DFT results

We ran PBEsol on CsCl-type HfRu and found that its electronic density of states near the Fermi level (within about 0.2 eV) is 0.229 states/eV per atom, its mean magnitude of the group velocity on the Fermi surface is 7.250 10⁵ m/s, its G_VRH is 104.6 GPa, its Hill Young's modulus EH is 269.9 GPa, its C11 is 399.7 GPa and its C12 is 120.6 GPa.
When Cd4SeS3 in P-43m is calculated with PET-OMAD-S (machine-learned potential), the polycrystalline shear wave velocity is 1.748 km s⁻¹ and the θD from the mean sound velocity is 199.4 K.
We ran SevenNet-l3i5 (machine-learned potential) on Hf2ZrC2N in #164 and found that its lowest q = 0 optical phonon frequency ν_opt (minus sign if imaginary) is 92.35 cm-1.
When Ti2FeRe in #123 is calculated with PET-OMAD-S (machine-learned potential), the incompressibility is 201 GPa.
We ran PBEsol on MoTaCN in #156 and found that its electrical resistivity at 300 K is 41.0 uOhm cm.
When 2H-SiC in P63mc (+3% biaxial strain in the (0001) plane) is calculated with PBE, the low-frequency dielectric constant is 10.9. Experimentally, unstrained SiC (α, P63mc) has a static permittivity of 9.7 (298 K).
When fcc Pd is calculated with PET-OMat-S (machine-learned potential), the average volume per atom is 15.3 A^3/atom. As measured, it has a volume of 14.75 Å³/atom (diffraction).
When rock-salt CaO is calculated with r2SCAN, the orientationally averaged effective hole mass (harmonic average) is 0.876 m_e.
We ran PBEsol on In2AlN3 in #164 and found that its theoretical Eg (direct) is 1.161 eV.
We ran SCAN on halite (NaCl) (P = 2 GPa) and found that its conduction-band effective mass is 0.40 m_e.
When Sc6InSnC2 in #225 is calculated with PBEsol, the longitudinal wave velocity of the polycrystalline aggregate is 6.835 km s⁻¹, the polycrystalline shear wave velocity is 4.280 km s⁻¹ and the θD from the mean sound velocity is 534.0 K.
We ran PBEsol on pyrite-type PtBi2 in Pa-3 and found that its G_VRH is 30.11 GPa, its Hill Young's modulus EH is 81.72 GPa, its C11 is 155.4 GPa, its C12 is 65.47 GPa, its C44 is 22.90 GPa and its Poisson's ratio (Hill) is 0.357.
We ran PBEsol on Al3NP2 in #44 and found that its G_VRH is 57.15 GPa, its Hill Young's modulus EH is 146.1 GPa, its Poisson's ratio (Hill) is 0.278, its empirical Vickers hardness estimate is 8.629 GPa and its longitudinal wave velocity of the polycrystalline aggregate is 8.390 km s⁻¹.
We ran PBE+D3(BJ) on LaPb3 in #221 (remark: doubtful) and found that its mean magnitude of the group velocity on the Fermi surface is 5.671 10⁵ m/s.
We ran r2SCAN+SOC on BaCu2Se2 in #139 and found that its conduction-band effective mass is 0.26 m_e.
When alpha-MoB2 in P6/mmm is calculated with PBEsol, the orientation-averaged ρλ product is 5.112 10⁻¹⁶ Ω m², the resistivity–mean free path product in the basal plane is 5.495 10⁻¹⁶ Ω m², the c-axis resistivity scaling figure of merit (ρ0λ) is 4.486 10⁻¹⁶ Ω m², the Poisson's ratio (Hill) is 0.268, the longitudinal wave velocity of the polycrystalline aggregate is 8.580 km s⁻¹ and the polycrystalline shear wave velocity is 4.834 km s⁻¹.